Calculated properties

As measured, YSeF (Pnma) has a volume of 21.28 Å³/atom (diffraction). With r2SCAN, we obtain for YSeF (P4/nmm, tetragonal) a volume of 18 Å³ per atom. Calculations on Hf3Ti3CoSb2 (P-62m) with PBEsol yield a volume of 19 Å³ per atom. Calculations on RhTeBr (P2₁/m, monoclinic) with rVV10 yield a volume of 25 Å³ per atom. With r2SCAN+rVV10, we obtain for MoCo2Ni (Fmmm) a volume of 11 Å³ per atom. With PET-OMAD-S (machine-learned potential), we obtain for Sn₂SbSe₄ (Fdd2, orthorhombic) a volume of 28 Å³ per atom. With PET-OMat-S (machine-learned potential), we obtain for Zn4Hg4SeSTe6 (Cm) a volume of 31 Å³ per atom. Calculations on Fe4B3 (C2/c) with PBEsol yield a volume of 8 Å³ per atom. Calculations on Y₂CsBr₇ (Cmmm, orthorhombic) with HSE06 yield a volume of 36 Å³ per atom. Measurements on FeNi (P4/mmm) find a volume of 11.49 Å³/atom (diffraction). Calculations on FeNi (I4₁/amd, tetragonal) with PET-OMat-S (machine-learned potential) yield a volume of 11 Å³ per atom. Calculations on La2W3O12 (C2/c) with PBEsol yield a volume of 15 Å³ per atom. Calculations on Ir₄Sc₅Mg (P4/mmm, tetragonal) with PET-MAD-S 1.6 (machine-learned potential) yield a volume of 18 Å³ per atom. With SevenNet-l3i5+D3(BJ) (machine-learned potential), we obtain for CsLiTeBr4Cl2 (C2) a volume of 35 Å³ per atom. Calculations on Mo4IrPt2Ni (Amm2) with PET-OMat-S (machine-learned potential) yield a volume of 15 Å³ per atom. Calculations on Yb2Ni4As3P (Amm2) with r2SCAN yield a volume of 15 Å³ per atom. With PET-MAD-S 1.6 (machine-learned potential), we obtain for SnGeSi₄C₄ (Cm, monoclinic) a volume of 13 Å³ per atom. Calculations on ZnCoTi₂ (P4/mmm, tetragonal) with r2SCAN yield a volume of 14 Å³ per atom. Calculations on Ni₂W (P6/mmm, hexagonal) with r2SCAN yield a volume of 12 Å³ per atom. With r2SCAN+rVV10, we obtain for PbNb₅Ta₃ (Imm2, orthorhombic) a volume of 19 Å³ per atom. Calculations on Y6SiC2I6 (C2/m) with r2SCAN+D3(BJ) yield a volume of 29 Å³ per atom. Calculations on InMoCr₄V₆ (Immm, orthorhombic) with r2SCAN+rVV10 yield a volume of 13 Å³ per atom. Calculations on Pd₂Ni₃Ir (Amm2, orthorhombic) with PET-OMat-S (machine-learned potential) yield a volume of 13 Å³ per atom. With MS0, we obtain for ordered Ag₂Al₀.₅Ga₀.₅ (Pm, monoclinic) (remark: doubtful: the cell isn't fully relaxed) a volume of 16 Å³ per atom. With PET-OMat-S (machine-learned potential), we obtain for Ir₄RuW₅ (P4/mmm, tetragonal) a volume of 15 Å³ per atom. Calculations on Zr4CoAg3 (P4/mmm) with EAM (force field) yield a volume of 19 Å³ per atom.